Longitudinal speed of sound: theory against experiment

6H-SiC. In the lab it is 13300 m/s, or 13.3 km/s (6H, 300 K, ultrasonic resonance) and 13260 m/s, or 13.26 km/s (6H, 300 K). Calculations give 12.09 km/s with GGA-PBEsol, 12.08 km/s with rev-vdW-DF2, 12.4 km/s with r²SCAN, 11.79 km/s with PET-OMAD-S (machine-learned potential), 11.73 km/s with MACE-MPA-0 (machine-learned potential), 12.05 km/s with Tersoff (force field), 12.14 km/s with PBE+D3 and 12.44 km/s with HSE.

kyanite (Al2SiO5). Measurements give 9.211 km/s (polycrystal, 97.6% dense, ultrasonic pulse transmission). Calculations give 10.1 km/s with r²SCAN.

C40 VSi2 (P6422). Measurements give 8.757 km/s (ultrasonic) and 8.76 km/s (by ultrasonic measurement). Calculations give 9.33 km/s with LAK, 8.95 km/s with GGA-PBE, 9.37 km/s with r²SCAN+D3, 9.144 km/s with GGA-PBEsol, 9.36 km/s with revPBE+D3, 8.86 km/s with RPBE, 9.18 km/s with DFT-LDA and 9.24 km/s with r²SCAN.

trigonal Se (P3121). In the lab it is 3350 m/s, or 3.35 km/s (293 K). Calculations give 2.117 km/s with GGA-PBE, 2.219 km/s with PET-MAD-S 1.6+D3(BJ) (machine-learned potential), 1.822 km/s with PET-MAD-S 1.6 (machine-learned potential), 2.72 km/s with r²SCAN+rVV10, 1.951 km/s with PET-OMat-S (machine-learned potential), 2.58 km/s with LAK and 2.333 km/s with r²SCAN.

cubic perovskite KMgF3. Experiment gives 6.669 km/s (cubic perovskite, 293 K, Hill average of single-crystal elastic constants, ultrasonic pulse). Calculations give 6.494 km/s with SevenNet-0 (machine-learned potential) and 6.428 km/s with GGA-PBE.

orthorhombic GdScO3. In the lab it is 6.57 km/s (averaged as for a polycrystal, from the elastic constants) and 6.567 km/s. Calculations give 6.314 km/s with SevenNet-l3i5+D3(BJ) (machine-learned potential), 6.669 km/s with r²SCAN and 6.531 km/s with GGA-PBEsol.

CaGeO3 (I41/a). Measurements give 6.97 km/s (garnet (tetragonal)). Calculations give 7.04 km/s with r²SCAN.

cotunnite (PbCl2) (Pnma). Experiment gives 2.698 km/s (orthorhombic, 298 K, isotropic Hill average from single-crystal constants, Brillouin scattering elastic constants). Calculations give 2.621 km/s with GGA-PBEsol, 2.9 km/s with r²SCAN+rVV10, 2.509 km/s with PET-OMAD-S (machine-learned potential) and 2.722 km/s with r²SCAN.